DFT results

| formula | space group | case | functional | remark | result | lab value |
|---|---|---|---|---|---|---|
| ScBi<sub>2</sub>SbS<sub>6</sub> | P1, no. 1 | - | LDA | - | atomic volume 24.9 Å3/atom | - |
| Al<sub>2</sub>PSb | P3m1, no. 156 | (0001) plane strained biaxially by +2% | PBEsol+D3(BJ) | - | theoretical E<sub>g</sub>^dir 0.161 eV | - |
| hexagonal GeO<sub>2</sub> | - | -0.8% [1-100] uniaxial strain | r2SCAN | - | atomic volume 13.5 Å3/atom | unstrained GeO2 (P3121): volume 13.54 Å³/atom (298 K, diffraction) |
| Mg<sub>2</sub>Y<sub>3</sub>Li | P4/mmm, no. 123 | - | PBEsol | without LO-TO splitting | highest phonon wavenumber at q = 0 (without LO–TO splitting) 310 cm-1 | - |